Calculated properties

At the DFT (PBEsol) level, La2IrIn8 (P4/mmm) (+2% uniaxial strain along [110]) shows a V/N of 25 Å3/atom. Experimentally, unstrained La2IrIn8 (P4/mmm) has a volume of 24.79 Å³/atom (293 K, diffraction).